DFT results

With DFT-r2SCAN, we obtain for MoCrB<sub>2</sub> [Amm2] a volume of 10 Å³/atom. Calculations on Ir<sub>2</sub>ZrAl [P4/mmm] with DFT-r2SCAN yield a volume of 16 Å³/atom. Calculations on CoPt<sub>3</sub>Cu<sub>2</sub> [Cmmm] with DFT-r2SCAN yield a volume of 14 Å³/atom. Calculations on Pd<sub>4</sub>AlGe [Pmc2<sub>1</sub>] with DFT-r2SCAN yield a volume of 15 Å³/atom. Calculations on Y3As2P [Fddd] with DFT-r2SCAN yield a volume of 24 Å³/atom. Calculations on CuPdP<sub>2</sub>O<sub>7</sub> [C2/c] with r2SCAN+U yield a volume of 12 Å³/atom. Calculations on SbNH<sub>3</sub>F<sub>6</sub> [C2/c] with r2SCAN+rVV10 yield a volume of 10 Å³/atom. With r2SCAN+U, we obtain for Mg<sub>3</sub>FeSi<sub>2</sub>O<sub>8</sub> [P2<sub>1</sub>/c] a volume of 10 Å³/atom. Calculations on C<sub>2</sub>H<sub>3</sub>Cl<sub>3</sub> [Pnma] with r2SCAN+rVV10 yield a volume of 15 Å³/atom. When C2H3Cl3 (Pnma) is measured, the volume is 16.98 Å³/atom (220 K, diffraction). Calculations on V4C2AsS [P-6m2] with DFT-r2SCAN yield a volume of 11 Å³/atom. Calculations on MgPdAg<sub>2</sub> [P4/mmm] with DFT-r2SCAN yield a volume of 16 Å³/atom. With DFT-r2SCAN, we obtain for La<sub>2</sub>YCu<sub>9</sub> [R-3m] a volume of 16 Å³/atom.